DFT results

perovskite yttrium scandate, Hf_Y, 1 in 8 by r2SCAN+rVV10 => calculated largest gap near E_F 4.314 eV, calculated E_LUMO − E_HOMO 0.472 eV [experiment: YScO3 (phase not stated): band gap = 5.8 eV (film, co-sputtered on Ge)]
Cd5ZnS4Se2 [Pmm2], Hg substituting for Cd (next to 2 S and 2 Se), 1 in 20 by HSE => calculated largest gap near E_F 1.779 eV, calculated E_LUMO − E_HOMO 1.779 eV
Ga2Al2NP3 [P3m1] by rSCAN => calculated largest gap near E_F 0.538 eV, calculated E_LUMO − E_HOMO 0.538 eV
MgZn3SeTe3 [R3m] by r2SCAN0 => calculated largest gap near E_F 3.297 eV, calculated E_LUMO − E_HOMO 3.297 eV
Ca3HfZr2N6 [C2/m] by HSE => calculated largest gap near E_F 1.411 eV, calculated E_LUMO − E_HOMO 1.411 eV
Ca2BiI [R-3m], neutral Bi vacancy, 28-atom cell by GGA-PBEsol => calculated largest gap near E_F 0.613 eV, calculated E_LUMO − E_HOMO 0.000 eV
MgZnGe3O8 [Cm], Sb substituting for Ge (site 1 of 2), 16.7% Sb by HSE => calculated largest gap near E_F 3.463 eV, calculated E_LUMO − E_HOMO 0.000 eV
Ga5Al3P8 [Pm], Sn substituting for P (site 1 of 8), 1 in 16 by TASK (remark: doubtful: the moment doesn't fit the electron count, so bands are partly filled on this k-mesh) => calculated largest gap near E_F 0.943 eV, calculated E_LUMO − E_HOMO 0.000 eV
brownmillerite-type Sr2In2O5 by vdW-DF => calculated largest gap near E_F 1.227 eV, calculated E_LUMO − E_HOMO 1.227 eV
Bi6S11I [P1], middle pair by r2SCANh => calculated largest gap near E_F 1.851 eV, calculated E_LUMO − E_HOMO 1.851 eV
epsilon-indium monoselenide [P-6m2], Re_In (site 1 of 2), 6.25% Re by HSE06+D3(BJ) (remark: doubtful: the moment doesn't fit the electron count, so bands are partly filled on this k-mesh) => calculated largest gap near E_F 0.535 eV, calculated E_LUMO − E_HOMO 0.000 eV, total magnetization of the cell 1.5 Bohr magnetons, max. atomic spin moment m_s 0.967 Bohr magnetons [experiment: undoped InSe (P-6m2): band gap = 1.31 eV (4 K, near-band-edge photoluminescence peak)]
Mg2Cd3Zn3S8 [Pm], neutral Zn-on-Cd antisite (site 1 of 3), 32-atom cell by r2SCAN+SOC => calculated largest gap near E_F 2.304 eV, calculated E_LUMO − E_HOMO 2.304 eV